| Formula | Space group | System | Theory | Volume [Å³ per atom] | lab value |
|---|---|---|---|---|---|
| PbSi4 | Imm2 | - | PBEsol | 23 | - |
| monoclinic AlNbO4 | - | +0.8% uniaxial deformation along [010] | PET-OMat-S (machine-learned potential) | 12 | - |
| GaAuTe2 | R-3m | - | PET-MAD-S 1.6 (machine-learned potential) | 25 | - |
| Ge | P43212 | (001) biaxial strain, ε = -0.5% | Tersoff (force field) | 22 | unstrained Ge (P43212): volume 20.45 Å³/atom (diffraction) |